At the DFT-r2SCAN level, LiZnGe (space group #187) shows an average volume per atom of 16 Å^3/atom. In the lab, LiZnGe (P-6m2) shows a volume of 16.49 Å³/atom (diffraction).
According to r²SCAN+D4, Ge2SeI2 (space group R-3m) has an average volume per atom of 30 Å^3/atom.
At the DFT-r2SCAN level, TiCo2Ni (space group #123) shows an average volume per atom of 12 Å^3/atom.
At the DFT-HSE06 level, PbTeO3 (space group R3m) shows an average volume per atom of 21 Å^3/atom. Experiment gives PbTeO3 (C2/c) a volume of 17.46 Å³/atom (295 K, diffraction).
According to r²SCAN+rVV10, Rb2YInF6 (space group #225) has an average volume per atom of 21 Å^3/atom.
At the DFT-PBEsol level, Pd4In3Ga (space group Im-3m) shows an average volume per atom of 17 Å^3/atom.
According to DFT-r2SCAN, CaLaO(BO3) (space group Pnma) has an average volume per atom of 14 Å^3/atom.
At the DFT-r2SCAN level, Ba5In5Pb (space group #187) shows an average volume per atom of 37 Å^3/atom.
At the DFT-r2SCAN level, CeThO4 (space group R-3m) shows an average volume per atom of 14 Å^3/atom.
According to r²SCAN+rVV10, Hg3PClF5 (space group #8) has an average volume per atom of 18 Å^3/atom.
At the DFT-r2SCAN level, Mg2PI (space group #166) shows an average volume per atom of 24 Å^3/atom.
According to DFT-r2SCAN, Li2TbO2 (space group I4/mmm) has an average volume per atom of 10 Å^3/atom.
At the DFT-r2SCAN level, FeRh4Ir (space group #123) shows an average volume per atom of 14 Å^3/atom.
At the r²SCAN+rVV10 level, Na(H2S)(SeH) (space group #12) shows an average volume per atom of 23 Å^3/atom.
According to DFT-r2SCAN, Ba2YBiO6 (space group #148) has an average volume per atom of 16 Å^3/atom. When Ba2YBiO6 (Fm-3m) is measured, the volume is 15.73 Å³/atom (diffraction).
According to DFT-PBEsol, osbornite (titanium mononitride) has an average volume per atom of 9 Å^3/atom. Experiment gives it a volume of 9.51 Å³/atom (diffraction).